DFT results

1. trigonal germanium diselenide (P-3m1, #164): vdW-DF-cx volume per atom 22.6 Å^3/atom
2. rhombohedral barium titanate, +0.8% (0001) biaxial strain: PBE volume per atom 13.7 Å^3/atom; vs experiment: unstrained BaTiO3 (R3m): volume 12.84 Å³/atom (diffraction)